| Crystal | Space group | System | lab value | Method | Remark | Result |
|---|---|---|---|---|---|---|
| lanthanum iridium silicide (La2Ir2Si) | #15 | (31-1) surface plane | - | DFT-LDA | - | surface energy 1.3 J/m² |
| θ-dinickel silicide | #194 | - | - | r²SCAN | - | elongation of the equilibrium shape 1.03; flatness of the equilibrium shape 1; share of the equilibrium shape on its main form of face 36 %; mean surface energy of the equilibrium shape 1.936 J/m²; formation energy of a 5 nm particle -0.318 eV per atom; sphericity of the equilibrium shape 0.96 |
| lanthanum bismuth oxide (LaBiO4) | #14 | (100) surface plane | - | r²SCAN+rVV10 | - | surface energy 1.0 J/m² |
| Ba3ZrNb5O12 | P4/nmm | - | - | r²SCAN | - | volume 14 Å³ per atom |
| Mn-Fe-Al compound MnFeAl | #62 | - | - | r²SCAN | - | largest atomic moment 3.33 μB; magnetisation 1.66 T; size of the spin polarisation at Fermi level 35 %; lead of parallel spins over the best other order 98 meV per magnetic atom |
| Al2ScCON | #186 | - | - | TASK | - | calculated excess of the least direct gap over the band gap in TASK 1.25 eV |
| hafnium carbide (Hf4C3) | #15 | (24-1) surface plane | - | r²SCAN | - | adsorption energy of whole H2O in r2SCAN -0.88 eV |
| AgC3ON3 | #61 | - | - | r²SCAN | - | energy of formation 0.4 eV per atom |
| barium tungsten nitride (Ba2W2N5) | #12 | - | - | r²SCAN | - | energy of formation -0.9 eV per atom |
| HgRb2SiSe4 | #121 | - | - | the study of doping limits (r²SCAN, against HSE06's band edges) | - | n-type doping limit below the conduction-band bottom 1.45 eV |
| zirconium niobium carbide (ZrNbC2) | #166 | S interstitial defect | - | r²SCAN | with one C atom pushed out of its site | volume that one added S atom takes up 23.5 Å³ |
| σ-nickel pyrophosphate(011) surface | - | - | - | r²SCAN+U | - | surface energy 0.8 J/m² |
| lithium copper titanium telluride (LiCu3TiTe4) | #215 | - | - | r²SCAN+rVV10 | - | density 5.68 g/cm³; energy above competing phases 16 meV/atom; cohesive energy 3.73 eV/atom |
| samarium iridium phosphide (SmIr3P) | #107 | (112) surface plane | - | RPBE | - | adsorption energy of H by RPBE -0.645 eV; adsorption energy of CO by RPBE -2.03 eV; adsorption energy of H less that of CO by RPBE 1.39 eV |
| SrZnO2 | Pnma | - | volume 13.90 Å³/atom (diffraction) | r²SCAN | - | volume 14 Å³ per atom |
| barium molybdenum oxide (Ba3Mo2O9) | #167 | element: Cu | - | the filling of voids (r²SCAN) | - | Cu atoms taken up per formula unit 2 |